DFT results

When ordered W0.75Mo0.25Te0.5Se1.5 (space group Pm) is calculated with PBE+D3(BJ), the enthalpy of formation is -0.40 eV per atom. We ran SevenNet-l3i5 (machine-learned potential) on InSc3O6 (space group R3) and found that its enthalpy of formation is -3.02 eV per atom. We ran PET-OMAD-S (machine-learned potential) on ordered CsBr0.5Cl0.5 (space group Fm-3m) and found that its enthalpy of formation is -1.93 eV per atom. When rhombohedral LN (space group R3c) is calculated with DFT (PBEsol), the enthalpy of formation is -2.65 eV per atom. Experimentally, it has a formation enthalpy of -1342 kJ/mol (rhombohedral, powder, 298 K, oxide melt solution calorimetry with thermochemical cycle). We ran r2SCAN meta-GGA on ordered Y3Ta0.5Nb0.5O7 (space group C2/m) (remark: doubtful: it includes the strain energy of another functional's geometry) and found that its enthalpy of formation is -3.73 eV per atom. We ran DFT (PBE) on ZnNiTe2 (space group P-3m1) (remark: doubtful: it includes the strain energy of another functional's geometry) and found that its enthalpy of formation is -0.06 eV per atom. We ran PET-OMat-S (machine-learned potential) on BaCoNiAs2 (space group I-4m2) and found that its enthalpy of formation is -0.62 eV per atom. When TaSi2C2Sn (space group P3m1) is calculated with DFT (PBE), the enthalpy of formation is 0.22 eV per atom.